orthorhombic BeCd3Te2Se2 (Cmm2)
functional: LAK
remark: doubtful
hole mass (harmonic mean over directions): 0.634 m_e

monoclinic Ca2Ag3AuGe2S8 (P2)
functional: BLYP
hole mass (harmonic mean over directions): 1.407 m_e

CaPdO3 (P6322)
functional: r²SCAN
remark: doubtful
hole mass (harmonic mean over directions): 3.056 m_e

NbSe2Br2 (C2/m), sheet, 1 layer
functional: LDA
remark: doubtful
hole mass (harmonic mean over directions): 1.602 m_e

monoclinic Zr2TiSiO8 (Pm)
functional: PBEsol
hole mass (harmonic mean over directions): 1.516 m_e
highest zone-centre vibration of the computed cell: 849.6 cm⁻¹

monoclinic AgNCO (P2_1/m)
functional: GAM
hole mass (harmonic mean over directions): 1.640 m_e

Mg2Cd3SSe4 (R3m)
functional: TASK
hole mass (harmonic mean over directions): 0.525 m_e

rhombohedral Sc4Sb3AsO12 (R3m)
functional: MS2
remark: doubtful
hole mass (harmonic mean over directions): 2.504 m_e

trigonal Pb4Hg4Se7S (P3m1)
functional: r²SCAN
hole mass (harmonic mean over directions): 0.721 m_e
energy of mixing from PbHgS2 and PbHgSe2 in the P3m1 structure: 5.618 meV/atom

monoclinic MgZn2HgSTe3 (Pm)
functional: SOGGA
remark: doubtful: the gap is so narrow that the bands may be inverted
hole mass (harmonic mean over directions): 0.161 m_e

tetragonal NaBTiO4 (I-4)
functional: r²SCAN
remark: doubtful
hole mass (harmonic mean over directions): 3.577 m_e

monoclinic Sr12Si3GeO4 (Pm)
functional: r²SCAN
hole mass (harmonic mean over directions): 0.205 m_e
energy of mixing from Sr3SiO and Sr3GeO in the Pnma structure: 0.016 meV/atom

rhombohedral Bi2S2Te (R-3m)
functional: r2SCAN+D3(BJ)
hole mass (harmonic mean over directions): 0.937 m_e

orthorhombic Sr2SiO4 (Fddd)
functional: r2SCAN+D3(BJ)-ATM
remark: doubtful
hole mass (harmonic mean over directions): 2.174 m_e

orthorhombic BaNb2O6 (barium niobium oxide) (Pbam)
functional: r2SCAN+D3(BJ)-ATM
hole mass (harmonic mean over directions): 1.867 m_e

cubic Li-Ta-Co-Al compound LiTaCoAl (F-43m)
functional: LDA
hole mass (harmonic mean over directions): 0.437 m_e

monoclinic MgZnC2N4 (P2/m)
functional: vdW-DF2
remark: doubtful
hole mass (harmonic mean over directions): 0.892 m_e

tetragonal BeOsSi (beryllium osmium silicide) (I4mm)
functional: r²SCAN
hole mass (harmonic mean over directions): 0.298 m_e

monoclinic ZnMoO4 (zinc molybdenum oxide) (C2/c)
functional: rVV10
hole mass (harmonic mean over directions): 1.420 m_e
shear modulus (Hill average): 33.92 GPa
Young's modulus (Hill average): 85.63 GPa
Poisson's ratio (Hill average): 0.262

orthorhombic InAl4P4As (Imm2)
functional: PBEsol
remark: doubtful
hole mass (harmonic mean over directions): 0.327 m_e

monoclinic Hf2SnSSe5 (Cm)
functional: SCAN+rVV10
hole mass (harmonic mean over directions): 0.296 m_e

rhombohedral Te2Se (R3m), 2D slab, 2 layers
functional: TASK
hole mass (harmonic mean over directions): 0.732 m_e

tetragonal ordered Ga0.5Al0.5Sb (I-42d)
functional: LDA
hole mass (harmonic mean over directions): 0.093 m_e

orthorhombic CsPbBr3 (Pnma)
functional: PBEsol
hole mass (harmonic mean over directions): 1.439 m_e
experiment: hole mass = 0.26 m_e (angle-resolved photoelectron spectroscopy)